ZnSnO3 (space group C2/m), (001) surface, 5.9 Å film by DFT (r2SCAN) → IP 7.85 eV
AlIn2Ga3As6 (space group P31m) by DFT (PBEsol) → average volume per atom 24.4 Å³/atom
tetragonal W4BO (space group I-4m2, tetragonal), (100) facet, 4.4 Å slab by DFT (PBE) → calculated bandgap 0.00 eV
KCu3S2 (space group C2/m), (100) surface, 13.2 Å film by DFT (r2SCAN) → calculated bandgap 0.43 eV; vs observed: bulk KCu3S2 (C2/m): band gap 1.46 eV (powder, UV-vis absorption)
hexagonal Mo3CrN4 (space group P-6m2, hexagonal), (11-20) facet, 4.2 Å slab by DFT (r2SCAN) (remark: doubtful) → E_vac − E_F 4.07 eV
orthorhombic TiTaSiGe (space group Pmn2_1, orthorhombic), (100) facet, 5.2 Å slab by DFT (PBE) → average nearest-neighbour interatomic distance 2.529 angstrom, film thickness (nucleus to nucleus) 4.161 angstrom, minimum interatomic distance 2.427 angstrom
Cd6Te5Se (space group P31m), (10-10) surface, 13.9 Å film by DFT (PBEsol) → EA 4.22 eV
orthorhombic HfMoP2 (space group Imm2, orthorhombic), (010) facet, 8.6 Å slab by DFT (LDA) (remark: doubtful: it includes the strain energy of another functional's geometry) → surface energy per unit area 2.65 J/m^2
orthorhombic In4Ga2P3Sb3 (space group Pmm2, orthorhombic), Ge replacing Sb (site 1 of 3), 1 of 6 replaced by DFT (PBEsol) (remark: doubtful) → net spin magnetisation per cell 0.209 μB, maximum site-projected spin moment 0.042 μB
Sn3H, freestanding sheet, Cl substitution at the outermost H sites by hybrid DFT (HSE06) (remark: doubtful: the step to a band edge, which was taken from another method's bands, may not hold here) → E_vac − E_F 6.61 eV
rhombohedral LiGaAsI (space group R3m, rhombohedral), (11-20) facet, 8.3 Å slab by HSE06@PBE → calculated bandgap 2.04 eV
orthorhombic Li2La2Si2Ge (space group Cmc2_1, orthorhombic) by PET-MAD-S 1.6 (machine-learned potential) → heat of formation -0.71 eV atom⁻¹
O3-type NaCrS2, (11-20) facet, 8.8 Å slab by DFT (LDA) → maximum site-projected spin moment 2.777 μB
Mg2Si (space group Fm-3m) by PET-OMat-S (machine-learned potential) → average volume per atom 21.5 Å³/atom; vs observed: volume 21.22 Å³/atom (diffraction)
tetragonal Nb3Sb (space group P4_2/mmc, tetragonal), Ti replacing Nb (site 2 of 2), doped with 16.7% titanium and biaxially strained by -1.6% in the (001) plane by DFT (PBEsol) → a-axis length 5.151 angstrom, cell parameter along the c axis 5.269 angstrom, ⟨d⟩ from the doped site to its 14 NNs 3.009 angstrom, ΔV_atom/V_atom -0.500 %
tetragonal ordered Al0.5Ga0.5N (space group P-4m2, tetragonal), (100) facet, 7.9 Å slab by PBE0 → EA 2.81 eV
orthorhombic TiAl2 (space group Cmmm, orthorhombic), neutral Al vacancy (site 1 of 3), 36-atom simulation cell, Al-rich chemical potentials by SCAN (remark: doubtful: it includes the strain energy of another functional's geometry) → E_form 2.04 eV
CoPtGeSi (space group P21), (100) surface, 14.3 Å film by DFT (PBEsol) → E_vac − E_F 4.74 eV
Al by DFT (PBE) (remark: doubtful) → D(E) averaged from about 0.4 eV below to about 0.4 eV above E_F 0.376 states/eV per atom
orthorhombic BaPbZr2O6 (space group Pmm2, orthorhombic) by DFT (PBE) → heat of formation -2.89 eV atom⁻¹
Li2ZrRh4Bi (space group R-3m), neutral Li-on-Zr antisite, 32-atom cell, from the pure elements by PET-MAD-S 1.6 (machine-learned potential) → E_form 2.80 eV
monoclinic TaTiAl8 (space group P2/m, monoclinic) by EAM (force field) (remark: doubtful: it relaxed to a cell whose proportions differ from the given one's by over 8%) → B_0 63 GPa
monoclinic Na3LiNb4O12 (space group C2, monoclinic) by DFT (PBEsol) → average volume per atom 13.5 Å³/atom
L21 TiRu2Al, (110) facet, 4.3 Å slab by optB88-vdW (remark: doubtful: it includes the strain energy of another functional's geometry) → surface energy per unit area 2.55 J/m^2
KNaF2 (space group R-3m), (11-20) surface, 8.7 Å film by DFT (PBEsol) → average nearest-neighbour interatomic distance 2.342 angstrom, film thickness (nucleus to nucleus) 7.333 angstrom, minimum interatomic distance 2.213 angstrom
hawleyite (CdS), (110) facet, 14.4 Å slab by HSE06@PBE → calculated direct gap E_g,dir 2.335 eV; vs observed: bulk CdS (sphalerite, F-43m): band gap 2.42 eV (298 K)
RuO2 (space group P42/mnm), (001) surface, 4.6 Å film by optB88-vdW → D(E) averaged from about 0.2 eV below to about 0.2 eV above E_F 0.759 states/eV per atom
scheelite-type PbMoO4, (001) facet, 12.0 Å slab by DFT (r2SCAN) → surface energy per unit area 0.32 J/m^2
Mg3Pt2Al (space group Fd-3m), Au substituting for Pt, 1 in 8 by DFT (PBE) → D(E) averaged from about 0.4 eV below to about 0.4 eV above E_F 0.364 states/eV per atom
orthorhombic Ca3In2As4 (space group Pnnm, orthorhombic), neutral In on the As site (6-fold site), supercell size: 36 atoms by optB88-vdW (remark: doubtful) → net spin magnetisation per cell 0.220 μB, maximum site-projected spin moment 0.090 μB
cubic Sr2InPO6 (space group Fm-3m, cubic), (110) facet, 5.4 Å slab by DFT (PBEsol) → surface energy per unit area 0.86 J/m^2
orthorhombic ZrWS2 (space group Pmm2, orthorhombic) by DFT (PBEsol) → D(E) averaged from about 0.4 eV below to about 0.4 eV above E_F 0.542 states/eV per atom